With PBEsol, we obtain for Zr₂CS MAX phase (space group No. 194) a lattice constant a of 3.386 Å and a lattice parameter c of 12.10 Å. When it is measured, a = 3.4, c = 12.13 Å (MAX phase).

Calculations on C (space group No. 166) with rev-vdW-DF2 yield a volume per atom of 8.9 Å³/atom. In the lab, C (Fd-3m) shows a volume of 5.67 Å³/atom (323 K, diffraction).

Calculations on YInN₂ (space group No. 123) with PBEsol (remark: doubtful) yield an average DOS within approximately ±0.2 eV of the Fermi level of 0.038 states/eV per atom.

With r2SCAN, we obtain for Mn substituting for Si in Ge4Si (space group I-4m2) (1 in 6) a lattice constant a of 3.998 Å, a lattice parameter c of 28.01 Å, a mean distance between the dopant and its 4 nearest neighbours of 2.469 Å and a change in cell volume per atom of 0.759 %.

With LDA (VWN), we obtain for a WC-type NbN(11-20) slab (14.8 Å film) (remark: doubtful: it includes the strain energy of another functional's geometry) a γ_surf of 3.33 J m⁻².

With PBE, we obtain for the point defect Hf(Ti) in Ti (space group No. 225) (1 in 27) (remark: doubtful: it includes the strain energy of another functional's geometry) a substitution energy of 0.24 eV.

With AM05, we obtain for Ti₂N₂O (space group No. 36) (remark: doubtful) a directional harmonic mean hole mass ⟨1/mh*⟩⁻¹ of 1.777 m_0.

Calculations on the neutral point defect V(N) (site 3 of 8) in ordered Ge₀.₅Si₂.₅N₄ (space group No. 6) (28-atom cell) with PBE yield an avg. 1NN radial relaxation around the defect (+ outward, − inward) of -0.097 Å and a displacement d_max of the most displaced host atom of 0.200 Å.

With PBE, we obtain for ordered Sn₀.₇₅Si₀.₂₅O₂ (space group No. 65) a volume per atom of 11.3 Å³/atom.

With PBEsol, we obtain for a TaW(100) slab (space group No. 65) (9.7 Å film) an average DOS within approximately ±0.2 eV of the Fermi level of 1.212 states/eV per atom.

With SCAN, we obtain for a rutile SnO₂(001) slab (4.8 Å film) (remark: doubtful: it includes the strain energy of another functional's geometry) a γ_surf of 2.36 J m⁻².

Calculations on A15 Mo3Si (space group Pm-3n) with PBE yield an average DOS within approximately ±0.4 eV of the Fermi level of 0.483 states/eV per atom.

Calculations on ordered Ba₀.₅Ca₀.₅TiO₃ (space group No. 123) with PBE0 (remark: doubtful: it includes the strain energy of another functional's geometry) yield a mixing enthalpy with respect to Pm-3m BaTiO₃ and Pm-3m CaTiO₃ of 12.29 meV atom⁻¹.

Calculations on an YInP₂(11-20) slab (space group No. 166) (6.0 Å film) with PET-OMat-S (machine-learned potential) yield a γ_surf of 0.96 J m⁻².

Calculations on the (11-20) surface of B2CS (space group R3m) (8.7 Å film) with LDA yield an ionization potential of 4.75 eV.

With PBEsol, we obtain for Ti₂SO (space group No. 44) (remark: without LO-TO splitting) an ω_max(Γ) of 484 cm⁻¹.

With LDA, we obtain for Li4GeS2O2 (space group Cmcm) a volume per atom of 13.5 Å³/atom.

Calculations on Ca₂CuGe (space group No. 38) with PBE+D3(BJ) yield an average DOS within approximately ±0.4 eV of the Fermi level of 0.563 states/eV per atom.

With PBE, we obtain for a neutral Hf-on-V antisite in V2HfSi (space group Fm-3m) (32-atom cell) (remark: doubtful: the average over energy may be far from the value at the Fermi level itself, and can even change the other way) an average DOS within approximately ±0.4 eV of the Fermi level of 1.138 states/eV per atom.

Calculations on a two-dimensional (2D) nanosheet of 3R-MoS₂ (space group No. 160) (5 layers) with LDA (remark: doubtful) yield an EA of 4.62 eV. As measured, MoS2 (P63/mmc) has an electron affinity of 4 eV.

With GFN1-xTB (tight binding), we obtain for ordered Sn₀.₅Ge₀.₂₅Si₀.₂₅ (space group No. 160) a Hill-averaged shear modulus GH of 23.03 GPa, a Hill-averaged Young's modulus of 61.99 GPa, a stiffness matrix element C11 of 102.3 GPa, a stiffness matrix element C12 of 53.67 GPa, a stiffness matrix element C13 of 46.44 GPa and a stiffness matrix element C33 of 106.6 GPa.

Calculations on ordered In₀.₅Ga₀.₅AlO₃ (space group No. 8) with vdW-DF-C09 yield a conduction-band effective mass of 0.28 m_0.

Calculations on a BaAl₄(100) slab (space group No. 139) (4.6 Å film) with PBE (remark: doubtful) yield an average DOS within approximately ±0.2 eV of the Fermi level of 0.727 states/eV per atom.

With PBE, we obtain for a Sc₂AlN₃(001) slab (space group No. 12) (5.9 Å film) an EA of 1.66 eV.

Calculations on a PtNiSi(100) slab (space group No. 119) (5.8 Å film) with PBEsol yield a work function Φ of 4.95 eV.

With MACE-MPA-0 (machine-learned potential), we obtain for the point defect P(Si) (site 2 of 2) in 4H-SiC (under +1.2% of biaxial strain in the (0001) plane, 1 in 16) a substitution energy of 1.29 eV.

With PBE, we obtain for Ga3AlO6 (space group Cm) a lattice constant a of 12.31 Å, a b-axis length of 3.040 Å, a lattice parameter c of 5.838 Å, a mass density of 5.204 g/cm^3, a ⟨dNN⟩ of 1.878 Å and a conventional-cell β of 104.0 deg.

Calculations on the neutral point defect V(Hf) in ordered Hf₀.₅Zr₀.₂₅Ti₀.₂₅O₂ (space group No. 121) (24-atom cell) with PBEsol+U yield a total magnetization of the cell of 2 μ_B and a maximum local spin moment of 0.597 μ_B.

With SevenNet-0 (machine-learned potential), we obtain for Sr4HfNb3O12 (space group P-1) a bulk modulus of 158 GPa.

With PBEsol, we obtain for a NiSi₂(11-20) slab (space group No. 164) (5.7 Å film) a ⟨dNN⟩ of 2.245 Å, a film thickness t from the outermost nuclear positions of 3.954 Å and a min. internuclear distance of 2.205 Å.

Calculations on a face-centered cubic Co(110) slab (10.0 Å film) with PBE yield an average DOS within approximately ±0.2 eV of the Fermi level of 1.159 states/eV per atom, a spin polarisation near the Fermi level of -75.94 % and a maximum local spin moment of 1.835 μ_B.

With r2SCAN, we obtain for Chevrel-phase BaMo₆S₈ a lattice constant a of 9.368 Å and a lattice parameter c of 11.85 Å. In the lab, it shows a = 9.277, c = 11.793 Å (177 K, diffraction).